Simulation summary

At the r2SCAN+D3(BJ) level, La2ReO5 in P4/n shows an elastic Debye temperature of 375.9 K.
At the LDA level, In2GaP2As in I-4m2 shows an elastic Debye temperature of 308.2 K.
According to GGA-PBEsol, barium titanium molybdenum oxide (Ba2TiMoO6) in Fm-3m, cubic has an elastic Debye temperature of 568.7 K.
At the GGA-PBE level, Ni in Fm-3m shows an elastic Debye temperature of 491.7 K. As measured, Ni (Fm-3m) has a Debye temperature of 375 K (fcc).
At the PET-MAD-S 1.6 (machine-learned potential) level, SrLa in P-6m2 shows an elastic Debye temperature of 137.8 K.
At the GFN1-xTB (tight binding) level, Al4NPAs2 in Cm, monoclinic shows an elastic Debye temperature of 364.1 K.
According to GGA-PBEsol, bct Sn in I4/mmm, tetragonal has an elastic Debye temperature of 157.4 K. Experimentally, Sn (metallic, I41/amd) has a Debye temperature of 200 K.
At the GGA-PBEsol level, In4P3Sb in Cm, monoclinic shows an elastic Debye temperature of 258.6 K.
According to GGA-PBE, Li2Co3TaO8 in R-3m has an elastic Debye temperature of 505.3 K.
At the PET-OMat-S+D3(BJ) (machine-learned potential) level, In3P2As in Imm2, orthorhombic shows an elastic Debye temperature of 267.2 K.
According to GGA-PBE, wurtzite AlSb has an elastic Debye temperature of 280.2 K. When AlSb (zincblende, F-43m) is measured, the Debye temperature is 292 K (300 K).
According to GFN1-xTB (tight binding), AlB4N4As in Cm, monoclinic has an elastic Debye temperature of 471.1 K.
At the r²SCAN level, scandium indium nitride (Sc5InN6) in P-3m1, trigonal shows an elastic Debye temperature of 786.2 K.
According to GFN1-xTB (tight binding), 4H-Ag in P63/mmc (started as P63/mmc) has an elastic Debye temperature of 208.8 K. Measurements on Ag (fcc, Fm-3m) find a Debye temperature of 215 K (298 K).
At the GGA-PBEsol level, YMg2CSb in P4/mmm, tetragonal shows an elastic Debye temperature of 456.1 K.
At the GGA-PBEsol level, hafnium tungsten nitride (HfWN2) in P-6m2, hexagonal shows an elastic Debye temperature of 501.3 K.
According to PET-MAD-S 1.6 (machine-learned potential), Ga2In2As3Sb in Pm, monoclinic has an elastic Debye temperature of 253.7 K.
According to GGA-PBEsol, thorium hafnium oxide (ThHf2O6) in C2/m, monoclinic has an elastic Debye temperature of 361.8 K.
At the SevenNet-0 (machine-learned potential) level, Al2In3BP6 in Cm, monoclinic shows an elastic Debye temperature of 316.2 K.
According to MACE-MPA-0 (machine-learned potential), indium gallium aluminum nitride (InGaAlN3) in Cm, monoclinic has an elastic Debye temperature of 557.6 K.
At the r²SCAN level, zinc blende CdO shows an elastic Debye temperature of 206.8 K. Experiment gives CdO (cubic, Fm-3m) a Debye temperature of 415 K.
At the GGA-PBE level, yttrium gallium nitride (YGa2N3) in P-3m1, trigonal shows an elastic Debye temperature of 490.5 K.
At the revPBE+D3 level, Cd2MgSeTe2 in P3m1, trigonal shows an elastic Debye temperature of 148.6 K.
At the GGA-PBEsol level, zinc blende CuCl (started as R3m) shows an elastic Debye temperature of 188.2 K. As measured, CuCl (F-43m) has a Debye temperature of 240 K (sphalerite, 300 K).
At the GGA-PBE level, L12 Zn3Mn (remark: not the ground state) shows an elastic Debye temperature of 346.8 K.
According to r²SCAN, cesium rubidium hydride (CsRbH2) in P4/mmm, tetragonal has an elastic Debye temperature of 189.0 K.
According to GGA-PBE, cadmium zinc sulfide (CdZn4S5) in I-4m2, tetragonal has an elastic Debye temperature of 313.8 K.
At the r2SCAN+rVV10 level, ZrSiO4 in I-4m2, tetragonal shows an elastic Debye temperature of 560.7 K. When ZrSiO4 (I41/amd) is measured, the Debye temperature is 718 K (single crystal, from elastic constants, mean sound speed from measured single-crystal elastic constants).
According to PET-MAD-S 1.6 (machine-learned potential), rhenium germanide (ReGe2) in I4/mmm, tetragonal has an elastic Debye temperature of 269.1 K.
At the MACE-MPA-0 (machine-learned potential) level, SnSiO4 in C2221, orthorhombic shows an elastic Debye temperature of 307.5 K.
At the GGA-PBEsol level, Ge2CO6 in C2, monoclinic (on the lattice of Si2CO6) shows an elastic Debye temperature of 430.6 K.
At the GGA-PBE level, InGaSTe in Pm shows an elastic Debye temperature of 160.7 K.